First-principles data

Crystal & Space group & Case & experiment & Theory & Remark & Net magnetic moment [μB per atom] \\
\hline
PuRb$_2$O$_2$Cl$_4$ & C2/m & biaxially strained by +2.4% in the (001) plane & - & HSE06 & - & 0.2 \\
francium rubidium manganese fluoride (FrRbMnF$_5$) & Pmmm & - & - & AK13 & - & 0.0 \\
intermetallic CoAu$_4$Ni$_2$Cu & P4mm & - & - & optB86b-vdW & - & 0.3 \\
intermetallic RuIrCo$_4$ & C2/m & - & - & AM05 & - & 1.3 \\
zirconium cobalt nickel silicide (Zr$_4$Co$_3$NiSi$_4$) & I$\bar{4}$2m & biaxially strained by +1.5% in the (001) plane, cell otherwise fixed & - & PBEsol & doubtful: the smearing may have much effect on the result & 0.2 \\
Cr$_2$NbSe$_5$S & Cm & +1% axial strain in the [010] direction & - & r2SCAN+rVV10 & - & 0.6 \\
cubic FeBaO$_3$ & Pm$\bar{3}$m & ε = +2.4% along [001], all other strain components zero & unstrained FeBaO3 (cubic perovskite, Pm-3m): saturation moment per atom = 0.7 μB (powder, in a saturating field, magnetisation) & PBEsol & - & 0.7 \\
intermetallic Fe$_2$NiSn & P4/mmm & - & - & LAK & - & 1.4 \\
intermetallic Co$_3$Pt$_2$ & P$\bar{3}$m1 & biaxially strained by +1.5% in the (0001) plane & - & AM05 & - & 1.1 \\
vanadium iron sulfide (V$_4$FeS$_4$) & I4/m & - & - & r2SCAN & - & 0.2 \\
C6H18Cr2N12 & R-3 & -0.8% uniaxial strain along [1-100] & - & r2SCAN+rVV10 & - & 0.2 \\
NbMnRuGa & F-43m & -4.5% biaxial strain in the (001) plane, other dimensions held & - & PBEsol & - & 0.2 \\
BaMnAs2 & I4/mmm & at 1.5 GPa & - & GAM & - & 0.0 \\
intermetallic Fe$_3$Sn & P6$_3$/mmc & -0.5% axial strain in the [1$\bar{1}$00] direction & Fe3Sn (P63/mmc): net moment = 1.7 μB/atom (at 2 K, by SQUID magnetometry, on a single crystal) & PBEsol & - & 1.6 \\
intermetallic NbCu$_2$CoAl$_2$ & Pmma & using the NbRu$_2$CoAl$_2$ cell parameters & - & PBEsol & - & 0.1 \\
intermetallic WNi$_4$Al & F$\bar{4}$3m & using the WMn$_4$Al cell parameters & - & r2SCAN & doubtful & 0.2 \\
Ga$_2$CuIr$_2$CrTi$_2$ & Fmm2 & - & - & PBEsol & - & 0.1 \\
manganese aluminum titanium oxide (MnAl$_2$TiO$_6$) & R3 & - & - & r2SCAN+rVV10 & not the ground state & 0.5 \\
intermetallic Mn$_2$Au$_5$ & C2/m & ferromagnetic & - & r2SCAN & - & 1.3 \\
barium calcium iron nitride (BaCaFeN$_2$) & C2/m & - & - & BEEF-vdW & - & 0.4 \\
intermetallic ReCo$_3$ & P6$_3$/mmc & using the ReIr$_3$ cell parameters & - & WC & - & 0.5 \\
intermetallic Cr$_4$MgGa & P4/nmm & using the Cr$_4$AlGa cell parameters & - & r2SCAN+rVV10 & doubtful & 0.0 \\
FeGa & Pm-3m & - & - & r2SCAN & - & 1.1 \\
intermetallic Mn$_2$FePd$_6$ & Fmmm & shear strain of +4.5% between the [100] and [010] directions & - & EV93 & not the ground state & 1.4 \\